Simulation summary

NbTaO5 [Cm] by DFT-r2SCAN → min. Ta–1NN distance 1.833 Å, largest Ta–ligand distance in the first coordination shell 2.089 Å
W2CaBaO8 [I-4], at 15 gigapascals by DFT-r2SCAN → electron effective mass m* 2.16 m_e
GaBSb2 [P3m1] by DFT-PBEsol → heat of formation 0.29 eV atom⁻¹
Zn3S2Te [P3m1], -1% (0001) biaxial strain by PET-OMAD-S (machine-learned potential) → volume 21.7 Å^3/atom
BAlP2 [P-4m2] by HSEsol → theoretical Eg^dir 1.371 eV
GaInPSb [P3m1] by DFT-PBEsol → volume 26.9 Å^3/atom
Sn4Pt [Ccce] by DFT-PBEsol → volume 23.4 Å^3/atom [expt.: volume = 23.39 Å³/atom (diffraction)]
TiSc2BaO6 [R32] by DFT-PBE → electron effective mass m* 1.05 m_e
Mo2S3Te [P3m1] by DFT (LDA) → theoretical band gap 0.23 eV
Cd3B2Sn3C2 [P-6m2], -0.8% (0001) biaxial strain by DFT-PBE → perpendicular strain ε⊥ along the (0001) normal 0.769 %
omega-phase Ti by LDA (VWN) → theoretical band gap 0.00 eV [expt.: Ti (P63/mmc): band gap = 0 eV (a metal, no gap)]
Al4GaInN6 [Cm] by DFT-PBE (remark: doubtful: it includes the strain energy of another functional's geometry) → heat of formation -1.09 eV atom⁻¹
Ag4NbZrSc2 [Pmm2] by DFT (LDA) → volume 17.7 Å^3/atom
Ge2SiC [P-4m2] by DFT-PBEsol → a-axis lattice constant 3.565 Å, unit-cell edge length c 5.162 Å, ρ 4.691 g/cm3, average nearest-neighbor distance 2.146 Å, min. Si–1NN distance 2.329 Å, largest Si–ligand distance in the first coordination shell 2.329 Å
rutile VO2, uniaxially strained by +1% along [100] by PET-OMat-S (machine-learned potential) → volume 10.3 Å^3/atom [expt.: unstrained VO2 (P42/mnm): volume = 9.77 Å³/atom (diffraction)]
AlCuTe2 [P3m1], at 2 gigapascals by B3LYP → theoretical band gap 0.18 eV [expt.: AlCuTe2 (I-42d) at ambient pressure: band gap = 2.06 eV]
W2S3Se [Pmn21] by PET-OMAD-S+D3(BJ) (machine-learned potential) → heat of formation -0.91 eV atom⁻¹
Cs2AgYCl6 [Fm-3m], +2% biaxial strain in the (001) plane, other dimensions held by DFT (LDA) → E(ε) − E(0) 5.616 meV/atom, direction-averaged in-plane stress σip (positive for tension) 1.486 GPa
Ga4Tl4SSe7 [Pm], +1% (001) biaxial strain by HSE03 → theoretical band gap 0.21 eV
NaBiPI [R3m] by DFT-PBEsol → heat of formation -0.54 eV atom⁻¹
La3Si2 [P4/mbm], at 4 gigapascals by DFT (LDA) → volume 24.8 Å^3/atom
Mo3Pd [Pm-3m], on the lattice of Mo3Ni by EAM (force field) → incompressibility 150 GPa
VTiSr2O6 [P4/mmm] by DFT-PBEsol → DOS within ~0.2 eV of EF 0.257 states/eV per atom, spin polarization near EF 34.73 %, maximum local spin moment 0.398 μB
SbAsN2, freestanding sheet, +1.5% equibiaxial in-plane strain by revPBE → CBM depth below vacuum 2.91 eV